crystal  symmetry  case  expt.  functional  remark  result
trigonal Bi₂Se₂ClI  P3m1, No. 156  -  -  DD-r²SCANH  -  calculated widest DOS gap near the Fermi level E_F 1.786 eV; calculated energy gap between occupied and unoccupied states 1.786 eV
wurtzite GaN  P63mc  Zr substituting for Ga, 1 in 18  undoped GaN (wurtzite, P63mc): band gap = 3.4 eV (at Γ)  LDA  -  calculated widest DOS gap near the Fermi level E_F 2.058 eV; calculated energy gap between occupied and unoccupied states 0.000 eV
trigonal Th₂NAsO  P3m1, No. 156  neutral N vacancy defect (VN), 30-atom cell  -  HSE  doubtful  calculated widest DOS gap near the Fermi level E_F 0.467 eV
ZrSn4S10  -  sheet  -  HISS  -  calculated widest DOS gap near the Fermi level E_F 2.213 eV; calculated energy gap between occupied and unoccupied states 2.213 eV
tetragonal MgScNO  P4/mmm, No. 123  -  -  SCAN0  -  calculated widest DOS gap near the Fermi level E_F 2.949 eV; calculated energy gap between occupied and unoccupied states 2.949 eV
triclinic Al₂₁Si₂P₁₀As₉  P1, No. 1  middle pair  -  r²SCAN-L  -  calculated widest DOS gap near the Fermi level E_F 1.388 eV; calculated energy gap between occupied and unoccupied states 0.000 eV
orthorhombic SrSnO₃  Cmcm, No. 63  substitutional Bi impurity at the Sn site (BiSn), 1 in 6  undoped SrSnO3 (Pnma): band gap = 4.1 eV  GGA-PBEsol  doubtful: the moment doesn't fit the electron count, so bands are partly filled on this k-mesh  calculated widest DOS gap near the Fermi level E_F 1.072 eV; calculated energy gap between occupied and unoccupied states 0.000 eV
monoclinic LaSbO₄  C2/c, No. 15  substitutional Ba impurity at the La site (BaLa), 1 in 8  -  DD-PBE0  -  calculated widest DOS gap near the Fermi level E_F 3.268 eV; calculated energy gap between occupied and unoccupied states 0.681 eV; total magnetization of the cell 1 μ_B; largest on-site spin moment 0.368 μ_B
rhombohedral CsK₂Cu₃Sb₂  R3̄m, No. 166  neutral native K interstitial (Kᵢ), 32-atom cell  -  r²SCAN  -  calculated widest DOS gap near the Fermi level E_F 0.806 eV; calculated energy gap between occupied and unoccupied states 0.000 eV
orthorhombic SrTa₂O₆  Pnma, No. 62  substitutional K impurity at the Sr site (KSr), 1 in 4  undoped SrTa2O6 (Pnma): band gap = 4.4 eV (powder, diffuse-reflection absorption spectroscopy)  evGW0@r²SCAN  -  calculated widest DOS gap near the Fermi level E_F 3.212 eV; calculated energy gap between occupied and unoccupied states 1.466 eV
orthorhombic Ba₂Nb₂O₇  Cmc2₁, No. 36  substitutional Sn impurity at the Nb site (SnNb) (6-fold site), 1 in 8  -  GGA-PBEsol  doubtful: it relaxed to a cell whose proportions differ from the given one's by over 8%  calculated widest DOS gap near the Fermi level E_F 2.279 eV; calculated energy gap between occupied and unoccupied states 0.020 eV
tetragonal Sr₂FeAsO₆  I4/m, No. 87  -  -  HSE  not the ground state  calculated widest DOS gap near the Fermi level E_F 2.775 eV; calculated energy gap between occupied and unoccupied states 2.775 eV; largest on-site spin moment 4.156 μ_B